DFT results

At the SevenNet-l3i5 (machine-learned potential) level, AgF$_2$H (space group R$\bar{3}$m, No. 166) shows an incompressibility of 42 GPa.

At the PET-OMat-S+D3(BJ) (machine-learned potential) level, BaNb2P2O11 (space group R-3m) shows an incompressibility of 80 GPa.

According to GFN1-xTB (tight binding), Ga5PAs4 (space group R3m) has an incompressibility of 59 GPa.

According to r²SCAN+SOC, Y$_2$InPb$_5$ (space group I4/mmm, No. 139) has an incompressibility of 55 GPa.

At the PET-OMat-S (machine-learned potential) level, PbSi$_4$ (space group R3m, No. 160) shows an incompressibility of 62 GPa.

According to PBE+D3(BJ), Ge3C (space group P3m1) has an incompressibility of 83 GPa.

At the MACE-MPA-0 (machine-learned potential) level, Nb3HfO8 (space group Immm) shows an incompressibility of 222 GPa.

According to PBE, δ-NbN has an incompressibility of 309 GPa. In experiments on it, the bulk modulus is 348 GPa.

At the rigid-ion Morse (force field) level, TiSiO$_4$ (space group Cmmm, No. 65) shows an incompressibility of 268 GPa.

According to PET-MAD-S 1.6 (machine-learned potential), BiGaN$_2$ (space group R$\bar{3}$m, No. 166) has an incompressibility of 181 GPa.

At the PET-OMAD-S (machine-learned potential) level, cubic PtBi$_2$ shows an incompressibility of 88 GPa.

According to SevenNet-0 (machine-learned potential), Zn$_2$Al$_2$O$_5$ (space group P6$_3$/mmc, No. 194) has an incompressibility of 167 GPa.

At the LDA level, beta-Zr shows an incompressibility of 101 GPa. In experiments on Zr (P63/mmc), the bulk modulus is 94.5 GPa (adiabatic, ultrasonics).

At the PBEsol level, Ge$_3$S$_2$Se (space group P$\bar{3}$m1, No. 164) shows an incompressibility of 71 GPa.

According to MACE-MPA-0 (machine-learned potential), ordered Ga$_{0.5}$Al$_{0.5}$BN$_2$ (space group Cm, No. 8) has an incompressibility of 225 GPa.

According to MACE-MPA-0 (machine-learned potential), Sc$_5$InN$_6$ (space group P2/m, No. 10) has an incompressibility of 188 GPa.